We ran PBE on delta-MoN (space group P63mc) and found that its average volume per atom is 10 A^3/atom. In experiments on it, the volume is 10.01 Å³/atom (diffraction). When PdF2-type magnesium fluoride is calculated with PBE, the E_form is -3.5 eV per atom. Measurements on MgF2 (P42/mnm) find a formation enthalpy of -1124 kJ/mol (298 K, fluorine bomb calorimetry). We ran LDA on a 2D sheet of Bi1 Sb1 Se3 and found that its calculated energy gap is 0.7 eV. We ran PBE on Sr2HfTiO6 (space group Amm2) and found that its average volume per atom is 13 A^3/atom. We ran LDA on Pb2SnNbO6 (space group P4/mmm) (at 15 GPa) and found that its cell parameter a is 3.941 Å, its length of lattice vector c is 7.877 Å, its density is 9.797 g cm⁻³, its mean nearest-neighbour distance is 2.125 Å, its minimum first-shell coordination distance d_min of O is 1.949 Å and its maximum first-shell bond length around oxygen is 1.990 Å. We ran rev-vdW-DF2 on B2 N3 Sb1 (space group No. 63) and found that its average volume per atom is 11 A^3/atom. We ran PBEsol on Ag1 Al1 Cu1 (space group No. 74) and found that its E_form is 0.1 eV per atom. When a 2D sheet of vanadium diselenide is calculated with rSCAN, the magnetic moment is 0.3 Bohr magnetons per atom.